## CoFe, (110) film, about 10 Å thick
DFT-PBE results
workfunction: 4.90 eV

## trigonal ordered In₀.₂₅Ga₀.₇₅S in P3m1, antimony replacing sulfur (SbS) (site 1 of 4), site fraction 1/16
HSE06+D3(BJ) results
remark: doubtful
calculated maximum gap around the Fermi energy: 1.075 eV
M_tot per cell: 0.000 μB
largest local spin magnetic moment μ_spin: 0.000 μB

## Sb3GaSe4Te2, Br substituting for Se (site 1 of 4) in a sheet, 1 in 8
DFT-PBE results
remark: doubtful: the cell may not be fully relaxed
calculated maximum gap around the Fermi energy: 0.349 eV

## ferroelectric NbLiO₃ in R3c, (112̄0) facet, d_slab = 7.8 Å
DFT-PBE results
mean nearest-neighbour (NN) spacing: 1.879 Å
z_max − z_min of the slab's atomic positions: 8.159 Å
shortest interatomic distance: 1.769 Å

## rhombohedral BiSbSe₂Te in R3m, sheet, 2 ML
hybrid DFT (HSE06) results
calculated VBM–CBM gap: 1.09 eV
observed: bulk BiSbSe2Te (tetradymite solid solution, R-3m): band gap = 0.3 eV (77 K, scanning tunneling spectroscopy)

## trigonal Mg₃SSeTe in P3m1, (112̄0) facet, d_slab = 4.3 Å
DFT (r2SCAN) results
EA: 2.89 eV

## monoclinic GeSi₂N₄ in P2₁/m, (010) facet, d_slab = 4.5 Å
DFT-PBEsol results
ionization potential: 5.95 eV

## Sn₂AgLi₂, (001) film, slab thickness of about 10 Å, surface indexed in the ordered cell
revPBE results
workfunction: 3.82 eV

## tetragonal ordered PtGe₀.₅Si₀.₅ in P4mm, (110) facet, d_slab = 7.3 Å
DFT-PBE results
average DOS within approximately ±0.2 eV of the Fermi level: 0.272 states/eV per atom

## chalcopyrite BeSnAs2 in I-42d, (110) surface, 4.0 Å film
RPBE results
ionization potential: 4.95 eV

## monoclinic PtSnS₂Se₂ in P2/m
HSE06@PBE results
calculated lowest direct band-gap energy E_dir: 1.670 eV

## zinc-blende ZnSe, (110) facet, d_slab = 11.9 Å
HSE06@PBE results
ionization potential: 6.34 eV
observed: ionisation energy = 6.82 eV ((110) face, photothreshold)